Band gap: calculated and measured

rock-salt LaBi. Calculations give 0.00 eV with PBEsol, 0.00 eV with LDA, 0.00 eV with r²SCAN, 0.00 eV with PBE and 0.00 eV with HSE06. Experiment gives 0 eV (NaCl type, a metal, no gap).

beta-TeO2 (Pbca). Calculations give 3.75 eV with GW (G0W0 from r2SCAN), 3.31 eV with mBJ, 3.34 eV with HSE06, 2.05 eV with rev-vdW-DF2 and 2.22 eV with LDA. Measurements give 3.7 eV (optical gap, optical absorption).

ZnV2O6 (C2). Calculations give 2.45 eV with PBE, 2.51 eV with PBEsol, 4.08 eV with HSE06, 2.83 eV with r²SCAN and 4.85 eV with PBE0. In the lab it is 2.09 eV (optical gap, from a Tauc plot for an indirect gap, at an unstated temperature, by diffuse reflectance, on a powder).

CeRhGe3 (I4mm). Calculations give 0.00 eV with r²SCAN. Measurements give 0 eV (BaNiSn3 type, a metal, no gap).

Lu2Si2O7 (C2/m). Calculations give 4.54 eV with LDA, 7.25 eV with PBE0, 7.60 eV with GW (G0W0 from r2SCAN), 7.33 eV with mBJ and 5.31 eV with r²SCAN. In the lab it is 7.15 eV (optical gap, 10 K, exciton peak in synchrotron VUV luminescence excitation).

YbMg2Bi2 (P-3m1). Calculations give 0.00 eV with PW91, 0.81 eV with HSE06, 0.06 eV with r²SCAN, 0.00 eV with r2SCAN+rVV10 and 0.00 eV with PBEsol. Experiment gives 0.3 eV (powder, thermal gap from Arrhenius fit of intrinsic resistivity).

Ag5Zn8 (I-43m). Calculations give 0.00 eV with PBEsol, 0.00 eV with r²SCAN and 0.00 eV with PBE. In the lab it is 0 eV (metallic, no gap).

orthorhombic CaTiO3 (Pnma). Calculations give 4.28 eV with GW (G0W0 from r2SCAN), 4.68 eV with PBE0, 2.43 eV with PBEsol, 2.41 eV with PBE and 3.35 eV with mBJ. In the lab it is 3.5 eV (powder) and 3.49 eV (perovskite, commercial sample).

EuS (Fm-3m). Calculations give 0.00 eV with PBEsol, 0.00 eV with PW91, 0.00 eV with PBEsol+U, 0.00 eV with r²SCAN and 0.00 eV with PBE. In the lab it is 1.7 eV (NaCl type) and 1.64 eV (optical gap, 298 K, absorption edge, optical absorption).

PbVO3Cl (Pnma). Calculations give 2.03 eV with PBEsol, 3.18 eV with HSE06, 3.17 eV with HSE06, on the r2SCAN+rVV10 structure, 2.26 eV with PBE and 1.83 eV with LDA. Measurements give 2.25 eV (powder, diffuse reflectance).

LaRhP (I41md). Calculations give 0.00 eV with HSE06, 0.00 eV with PBEsol, 0.00 eV with r2SCAN+rVV10, 0.00 eV with LDA and 0.00 eV with HSE12s. Measurements give 0 eV (a metal, no gap).

Sb2O3 (Fd-3m). Calculations give 2.94 eV with LDA, 2.96 eV with PBEsol, 5.25 eV with PBE0, 3.45 eV with PBE and 4.34 eV with HSE06. Measurements give 4.2 eV (senarmontite) and 4.0 eV (optical gap, roughly, for indirect transitions, at an unstated temperature, by optical measurements).

BiMnVO5 (P-1). Calculations give 0.93 eV with PBEsol, 2.14 eV with r2SCAN+U, 2.04 eV with r2SCAN+U+rVV10, 1.48 eV with r²SCAN and 2.85 eV with HSE06. Measurements give 1.8 eV (powder, diffuse reflectance).

diaoyudaoite (NaAl11O17). Calculations give 4.47 eV with vdW-DF3-opt2, 4.46 eV with RPBE, 4.58 eV with PBEsol, 4.50 eV with PBE and 4.73 eV with LDA. Experiment gives 6.0 eV (β-alumina).

BS (R-3m). Calculations give 2.72 eV with PBE and 3.68 eV with HSE06. In the lab it is 3.1 eV (optical gap, rhombohedral (r-BS), powder, absorption onset at 400 nm, p-type, UV-vis absorption).

CdAs2 (I4122). Calculations give 1.72 eV with PBE0, 0.26 eV with PBEsol, 0.92 eV with mBJ, 0.93 eV with HSE06 and 0.82 eV with GW (G0W0 from r2SCAN). In the lab it is 1.0 eV (approximate value, crystalline) and 0.99 eV (300 K, optical absorption).